1. AgPb4O4Cl [P4/n], -1.5% biaxial strain in the (001) plane: rev-vdW-DF2 volume 21.0 Å³/atom [measured: unstrained AgPb4O4Cl (P4/n): volume = 21.02 Å³/atom (diffraction)]
2. MnAu [R-3m]: PBEsol (remark: not the ground state) formation energy 0.25 eV/atom
3. NiSi [Pmmn, No. 59]: PBEsol density of states within about 0.2 eV of the Fermi level 0.278 states/eV per atom, mean Fermi velocity 5.918 10⁵ m/s, shear modulus (Hill average) 75.82 GPa, Young's modulus (Hill average) 200.5 GPa, Poisson's ratio (Hill average) 0.323, longitudinal speed of sound in a polycrystal 6.739 km/s [measured: NiSi (Pnma): Young's modulus = 132 GPa (average for polycrystalline thin film)]
4. Ag₂Ga₂SeS₃ [P1, No. 1], P1 atomic arrangement with 50% mixed pairs: PBEsol volume 22.2 Å³/atom